Computed values

1. europium palladium platinum germanide (Eu₂PdPtGe₆) (Amm2, no. 38): MACE-MPA-0 (machine-learned potential) bulk modulus 74 GPa
2. In3Ga3SSe5 (Cm), +1% biaxial strain in the (001) plane: rVV10 theoretical smallest direct gap 0.225 eV
3. AlBN₂ (Pmn2₁, no. 31), (001) plane strained biaxially by -0.5%: PBEsol lowest optical phonon at the zone centre (negative if imaginary) 276.7 cm⁻¹, mean lattice thermal conductivity at 300 K 84.75 W/(m K), mean lattice thermal conductivity at 300 K with a single isotope of each element 86.82 W/(m K)
4. vanadium germanide (V₃Ge) (P4/mmm, no. 123): PBEsol phonon-limited resistivity at 300 K 57.6 μΩ cm; vs experiment: V3Ge (cubic, Pm-3n): resistivity 89 μΩ cm
5. Cs₂Li₄Br₅Cl (I4̄2m, no. 121), under 1.5 GPa pressure: r2SCAN (remark: without LO-TO splitting) highest zone-center phonon 409 cm⁻¹
6. strontium lead bromide (SrPbBr₄) (P4/mmm, no. 123): r2SCAN volume 33.6 Å³ per atom
7. intermetallic VPd₂ (Immm, no. 71): LDA density of states within about 0.2 eV of the Fermi level 0.843 states/eV per atom, mean Fermi velocity 3.966 10⁵ m/s
8. weberite-type La₃TaO₇, uniaxial [100] strain of -1%: evGW0@r²SCAN theoretical band gap 5.73 eV; vs experiment: unstrained La3TaO7 (orthorhombic weberite, Cmcm): band gap 4.6 eV
9. TiSe₂Cl₂ (P1̄, no. 2): PET-OMAD-S+D3(BJ) (machine-learned potential) (remark: without LO-TO splitting) highest zone-center phonon 352 cm⁻¹
10. TaV2C (Cmcm): PBEsol bulk modulus 275 GPa
11. K₂LiInBr₂Cl₄ (P1, no. 1): MACE-MPA-0 (machine-learned potential) formation energy -1.64 eV per atom
12. calcium niobium oxide (CaNb₂O₆) (C2/m, no. 12), (001) plane strained biaxially by -0.5%: HSE06 volume 13.7 Å³ per atom; vs experiment: unstrained CaNb2O6 (Pbcn): volume 12.41 Å³/atom (diffraction)
13. CuGa2AsS2 (I-4m2): HISS volume 19.9 Å³ per atom
14. W (Im-3m): rSCAN volume 15.9 Å³ per atom; vs experiment: volume 15.85 Å³/atom (298 K, diffraction)
15. Ba₃GeO (Pm3̄m, no. 221): AM05 volume 30.2 Å³ per atom
16. CdI2-type GeI₂ (P3̄m1, no. 164): rev-vdW-DF2 volume 35.6 Å³ per atom; vs experiment: GeI2 (P-6m2): volume 32.94 Å³/atom (diffraction)
17. intermetallic WPt₃ (P4/mmm, no. 123): r2SCAN density of states within about 0.2 eV of the Fermi level 0.722 states/eV per atom, mean Fermi velocity 5.449 10⁵ m/s, Drude plasma energy (mean over directions) 6.970 eV, Drude plasma energy (in the basal plane) 7.723 eV, Drude plasma energy (along c) 5.143 eV, resistivity times mean free path, ρλ (mean over directions) 6.773 10⁻¹⁶ Ω m²
18. In₅AlP₄As₂ (P3m1, no. 156), (0001) plane strained biaxially by +0.8%: GFN1-xTB (tight binding) lowest optical phonon at the zone centre (negative if imaginary) 23.62 cm⁻¹
19. rubidium potassium niobium oxide (RbK₂Nb₃O₉) (P3m1, no. 156): evGW0@r²SCAN theoretical band gap 4.11 eV
20. ZnSnPAs (R3m, no. 160): PBEsol formation energy -0.14 eV per atom
21. intermetallic Hf₆PtAl₂ (P6̄2m, no. 189), under 8 GPa pressure: r2SCAN volume 19.0 Å³ per atom
22. HfNbAl4 (F-43m): PBEsol lowest optical phonon at the zone centre (negative if imaginary) 134.0 cm⁻¹, electron-phonon coupling constant λ 0.292, electrons' mean free path at 300 K 8.675 nm
23. HfTe2S (P21/m): HSE06+D3(BJ) density of states within about 0.2 eV of the Fermi level 0.159 states/eV per atom
24. SrAgCuSi2 (F222): HSE06 density of states within about 0.4 eV of the Fermi level 0.266 states/eV per atom, highest zone-centre vibration of the computed cell 394.7 cm⁻¹